How well do first-principles methods describe Ce2Te4O11 (C2/c)?

Volume
- expt.: 15.55 Å³/atom (diffraction)
- calculated, r2SCAN+U: 15.8 Å³/atom